First-principles data

Formula & Symmetry & Case & Functional & Remark & Electron affinity χ [eV] & expt. \\
\hline
ZrWN$_{2}$O$_{2}$ & No. 7 & (0 1 0) slab, 10.2 Å thick film & PBE & - & 4.97 & - \\
InSe & No. 160 & freestanding sheet, 1 ML & PBE+D3(BJ) & - & 4.33 & InSe (layered, R3m): electron affinity = 4.45 eV (few layers) \\
ZnSiN2 & R-3m & (11-20) surface, 5.6 Å film & PBEsol & - & 4.24 & - \\
PbSnSSe & No. 160 & (11$\bar{2}$0) slab, 4.2 Å thick film & LDA & - & 3.73 & - \\
SiSn & Pmma & (100) surface, 8.3 Å film, hydrogen-capped & HSE06 & - & 3.16 & - \\
ordered In$_{0.5}$Ga$_{0.5}$P & No. 156 & (11$\bar{2}$0) slab, 10.0 Å thick film & HSE06 & - & 3.59 & - \\
wakefieldite (YVO$_{4}$) & - & (1 1 0) slab, 7.5 Å thick film & PBEsol & - & 4.79 & - \\
GeS & - & freestanding sheet & PBEsol & - & 3.34 & - \\
ZrSiN$_{2}$F$_{2}$ & - & film, in (010) orientation,, roughly 7 angstroms thick, using the ordered phase's crystallographic axes, outermost fluorine atoms replaced by hydrogen & HSE06@PBE & - & 2.43 & - \\
AgScS$_{2}$ & No. 160 & (11$\bar{2}$0) slab, 7.5 Å thick film & PBEsol & - & 4.08 & - \\
Al$_{5}$GaAs$_{6}$ & No. 157 & (10$\bar{1}$0) slab, 12.1 Å thick film & PBEsol & - & 4.07 & - \\
α-SnS & - & freestanding sheet, 1 ML & rVV10 & - & 3.24 & SnS (Pnma): electron affinity = 3.65 eV (single crystal, 300 K, XPS and IPES) \\
ordered ZnS$_{0.5}$Se$_{0.5}$ & No. 160 & (11$\bar{2}$0) slab, 5.9 Å thick film & HSE06@PBE & - & 3.45 & - \\
CdHgSeTe & R3m & (11-20) surface, 4.5 Å film & PBEsol & - & 3.88 & - \\
InAlN2 & P3m1 & (11-20) surface, 6.7 Å film & PBE+D3 & - & 4.31 & - \\
BiSbSe$_{3}$ & No. 8 & freestanding sheet, number of layers: 2 & r²SCAN+rVV10 & doubtful & 5.06 & - \\
InBP$_{2}$ & - & film, in (11$\bar{2}$0) orientation,, roughly 7 angstroms thick, using the ordered phase's crystallographic axes, outermost phosphorus atoms replaced by arsenic & PBEsol & - & 4.40 & - \\
PbSb2O6-type SrSb$_{2}$O$_{6}$ & - & (11$\bar{2}$0) slab, 10.7 Å thick film & PBE & - & 5.09 & - \\
SnZnSi$_{2}$O$_{6}$ & No. 15 & (0 0 1) slab, 10.2 Å thick film & PBEsol & - & 3.38 & - \\
ScTlS$_{2}$ & No. 194 & (11$\bar{2}$0) slab, 9.3 Å thick film & LDA & - & 3.26 & - \\
ZrSnS$_{4}$ & No. 10 & freestanding sheet, 1 ML & LDA & - & 6.56 & - \\
Cu$_{2}$InAlO$_{4}$ & No. 164 & (10$\bar{1}$0) slab, 5.3 Å thick film & LDA & - & 4.81 & - \\
MgSn3O4 & Amm2 & sheet, 2 layers & RPBE+D3 & doubtful & 3.37 & - \\
chalcopyrite ZnGeP2 & I-42d & (110) surface, 3.9 Å film & PBEsol & - & 4.45 & ZnGeP2 (I-42d): electron affinity = 3.5 eV \\